wurtzite zinc sulfide, -3% uniaxial deformation along [1-100] by GGA-PBEsol → average volume per atom 18.9 Å^3/atom; vs lab value: unstrained ZnS (P63mc): volume 19.81 Å³/atom (diffraction)
Ga2AsSb in No. 8, +1.5% uniaxial deformation along [100] by PET-OMat-S (machine-learned potential) → average volume per atom 27.0 Å^3/atom
RuHf2N3 in No. 71 by r²SCAN → N(E) within ~0.2 eV of E_F 0.225 states/eV per atom
Nb4WCN4 in P-6m2 by PBEsol+DMFT → maximum dynamically screened moment of a d shell in the paramagnetic state 0.075 Bohr magnetons, maximum instantaneous local moment of a d shell 1.621 Bohr magnetons, quasiparticle mass renormalisation 1.060
AsGaO2S in No. 99 by LDA → calculated smallest direct gap 2.145 eV
Hf4AgN2S in P-6m2 by PET-OMat-S (machine-learned potential) → average volume per atom 15.3 Å^3/atom
NiAsTe in No. 156 by HSE → N(E) within ~0.2 eV of E_F 0.331 states/eV per atom, ⟨v_F⟩ 8.661 10⁵ m/s
ZnCa3 in No. 221 by HISS → average volume per atom 34.4 Å^3/atom
RhPt in No. 166 by HSE → N(E) within ~0.4 eV of E_F 1.180 states/eV per atom, maximum zone-centre phonon frequency ω_max of the modelled cell 229.4 cm⁻¹
ZrN in P-62m, +2.4% biaxial strain in the (0001) plane by LDA → N(E) within ~0.2 eV of E_F 0.692 states/eV per atom, strain energy 21.30 meV atom⁻¹, mean biaxial stress (tension positive) 10.99 GPa
MgCd2C3N6 in C2/m by LDA → reciprocal of the direction-averaged inverse hole effective mass 0.823 m₀, mixing energy relative to MgCN2 and CdCN2 in the R-3m structure 1.927 meV atom⁻¹
sulfur dioxide (SO2) in No. 1 by PET-MAD-S 1.6+D3(BJ) (machine-learned potential) → lowest zone-center optical phonon frequency (negative if imaginary) 61.02 cm⁻¹
AlLa2Si in No. 38 by r²SCAN → lowest zone-center optical phonon frequency (negative if imaginary) 89.96 cm⁻¹
LaMg3 in No. 194 by GGA-PBEsol → average volume per atom 26.6 Å^3/atom; vs lab value: LaMg3 (Fm-3m): volume 26.16 Å³/atom (diffraction)
AlGa3PAs3 in No. 25 by r²SCAN → distance from aluminum to the furthest atom in its first coordination sphere 2.450 Å
Ru2LaSiAs in No. 107 by r²SCAN → N(E) within ~0.2 eV of E_F 0.422 states/eV per atom, orientationally averaged unscreened plasma frequency 3.949 eV, free-carrier plasma energy in the ab plane 3.162 eV, bare c-axis plasma frequency ω_p,c 5.175 eV, direction-averaged ρλ 16.74 10⁻¹⁶ Ω m², basal-plane resistivity scaling figure of merit (ρ_0λ) 24.65 10⁻¹⁶ Ω m²